| Crystal | Symmetry | System | Theory | Remark | Result | experimental value |
|---|---|---|---|---|---|---|
| Zr2LaNaO6 | P4/mmm | - | PBE | - | bulk modulus 157 GPa | - |
| L12 FePt3 | - | - | WC | - | magnetic moment 1.06 μB per atom | FePt3 (disordered, Fm-3m): saturation moment per atom 1 μB (disordered by plastic deformation, 24.9 at.% Fe) |
| FeBiO3 | R3c | (0001) in-plane biaxial strain of +1% | PBEsol | not the ground state | volume 11.6 Å³ per atom | unstrained FeBiO3 (R3c): volume 12.47 Å³/atom (295 K, diffraction) |
| Ni9PtFeMn | P3m1 | (0001) in-plane biaxial strain of -1.6% | MACE-MPA-0 (machine-learned potential) | - | volume 11.4 Å³ per atom | - |
| ZnMn2CdTe4 | Cm | (001) in-plane biaxial strain of -1% | MACE-MPA-0 (machine-learned potential) | - | volume 32.8 Å³ per atom | - |
| BiAgBa | P63/mmc | under 1.5 GPa | PBEsol | - | volume 30.9 Å³ per atom | BiAgBa (P63/mmc) at ambient pressure: volume 32.39 Å³/atom (diffraction) |
| AlBN2 | R3m | (0001) in-plane biaxial strain of -2% | HSE06@PBE | - | calculated band gap 4.40 eV | - |
| WMoSi4 | C2/m | - | PBE | - | volume 13.7 Å³ per atom | - |
| Ga3TeSeS | - | sheet, under an in-plane biaxial strain of +3% | r²SCAN | - | ionization energy 5.79 eV | - |
| Al2Rh | Fm-3m | - | PET-OMat-S (machine-learned potential) | - | volume 16.9 Å³ per atom | - |
| NaZnP | P4/nmm | -3% uniaxial strain along [001] | PBE+D3 | - | calculated band gap 0.83 eV | - |
| HfTiB2 | Pmc21 | - | PET-MAD-S 1.6 (machine-learned potential) | without LO-TO splitting | highest zone-center phonon 693 cm⁻¹ | - |